Computed values

rhombohedral Cs3TaSeTe3 (space group R3m); N12; average high-frequency dielectric constant: 4.213; n_avg (long-wavelength limit, mean over directions): 2.053
orthorhombic Ca2MgSbBi (space group Cmc21); r2SCAN; lowest Γ-point phonon frequency excluding acoustic modes (imaginary reported as negative): 48.89 cm-1; orientation-averaged phonon thermal conductivity at 300 K: 1.211 W/m·K; isotropic average of the lattice thermal conductivity tensor at 300 K in the absence of isotopic disorder: 1.223 W/m·K
MnPdNi2 (space group C2/m); WC; magnetic moment: 1.23 Bohr magnetons per atom
SrY2Ag2Au (space group I4mm); PBEsol; DOS near EF (about ±0.4 eV): 0.689 states/eV per atom; Voigt–Reuss–Hill shear modulus: 27.98 GPa; VRH Young's modulus: 73.04 GPa; elastic stiffness constant C11: 106.7 GPa; elastic stiffness constant C12: 35.95 GPa; elastic stiffness constant C13: 44.56 GPa
MgCd3SeTe3 (space group P3m1); HSE06; calculated direct band gap: 1.410 eV
inverse perovskite Sc3InN, -1% uniaxial strain parallel to [111]; PET-MAD-S 1.6 (machine-learned potential) (remark: without LO-TO splitting); top zone-centre optical mode: 456 cm-1
tetragonal NaRbSe (space group P4/nmm); PET-OMat-S (machine-learned potential); cell volume per atom: 35.9 Å³ per atom
cubic MgZn7Si4 (space group P-43m); HSE06; highest phonon frequency at q = 0 for the cell used in the calculation: 335.0 cm-1; mixing energy relative to Mg2Si and Zn2Si in the Fm-3m structure: 5.457 meV per atom
rhombohedral LaH2I (space group R-3m), shear strain of +3% between the [11-20] and [1-100] directions; HSE06+D3(BJ); lowest Γ-point phonon frequency excluding acoustic modes (imaginary reported as negative): 38.70 cm-1
rhombohedral Ba2CoGa (space group R3m); r2SCAN+rVV10 (remark: doubtful); mean Fermi speed: 1.953 10⁵ m/s
tetragonal AgAlS2 (space group P42/m); TPSS; cell volume per atom: 30.9 Å³ per atom [observed: AgAlS2 (P3m1): volume 18.14 Å³/atom (diffraction)]
C38-type MnAlGe, (110) in-plane biaxial strain of +1%; PBEsol; magnetic moment: 0.61 Bohr magnetons per atom [observed: unstrained MnAlGe (Cu2Sb type, P4/nmm): saturation moment per atom 0.567 μB (spontaneous moment)]
rhombohedral CsLi2BiBr6 (space group R-3), (10-10) in-plane biaxial strain of -0.5%; PBEsol; lowest Γ-point phonon frequency excluding acoustic modes (imaginary reported as negative): 31.55 cm-1; average high-frequency dielectric constant: 3.355; n_avg (long-wavelength limit, mean over directions): 1.832
cubic Mg6Bi2N (space group Fm-3m); WC; heat of formation: -0.42 eV per atom
monoclinic KLiTl2O2 (space group Cm); HSE06; cell volume per atom: 21.9 Å³ per atom
cubic Zr2MoAu (space group Fm-3m); MACE-MPA-0 (machine-learned potential); Voigt–Reuss–Hill shear modulus: 52.68 GPa; VRH Young's modulus: 143.0 GPa; elastic stiffness constant C11: 210.8 GPa; elastic stiffness constant C12: 145.7 GPa; elastic stiffness constant C44: 72.81 GPa; ν (Hill average): 0.358
triclinic Na2AsPS4 (space group P1), +1% uniaxial strain parallel to [001]; r2SCAN; maximum first-shell bond length around arsenic: 2.354 Å
PdGe (space group P213), on the lattice of NiGe; PBEsol; calculated band gap Eg: 0.00 eV
cubic Ag7Sn (space group Fm-3m), (111) in-plane biaxial strain of +0.5%; r2SCAN; cell volume per atom: 18.1 Å³ per atom
tetragonal Ba2VO4 (space group I4/mmm), (100) plane strained biaxially by +3%, remaining dimensions unchanged; vdW-DF2; magnetic moment: 0.14 Bohr magnetons per atom
trigonal Ag4CuIn (space group P3m1); LDA (VWN); calculated band gap Eg: 0.00 eV
SrLaCu2As2 (space group P-3m1); PET-OMat-S (machine-learned potential); cell volume per atom: 22.2 Å³ per atom
trigonal Ni3Al2Sn (space group P-3m1); HSE06 (remark: without LO-TO splitting); top zone-centre optical mode: 297 cm-1
cubic TaNi5 (space group F-43m), -1.2% uniaxial strain parallel to [111]; r2SCAN; cell volume per atom: 11.5 Å³ per atom